Experimentally, HgS (F-43m) has a volume of 25.05 Å³/atom (diffraction). Within Stillinger-Weber (force field), beta-HgS (F-43m) is found to have a volume of 25.1 Å³/atom.

Within DFT (PBEsol), Ru3RhCo2Al6 (Cmmm) is found to have a volume of 12.7 Å³/atom.

InAlNSb (R3m) was studied in PET-MAD-S 1.6 (machine-learned potential), where its volume equals 21.6 Å³/atom.

Experiment gives GaP (F-43m) a volume of 20.24 Å³/atom (diffraction). Within DFT (PBEsol), wurtzite GaP (P63mc) is found to have a volume of 20.1 Å³/atom.

Measurements on Na2PtH4 (I4/mmm) find a volume of 13.49 Å³/atom (diffraction). Na2PtH4 (I4/mmm) was studied in SevenNet-0 (machine-learned potential), where its volume equals 13.3 Å³/atom.

Within DFT-LDA, In2GaPSb2 (I-4m2) is found to have a volume of 28.7 Å³/atom.

Within rev-vdW-DF2, HfTa2C3 (I4/mmm) is found to have a volume of 11.4 Å³/atom.

Sn4Ge2HfSiO16 (Fmmm) was studied in r2SCAN meta-GGA, where its volume equals 10.9 Å³/atom.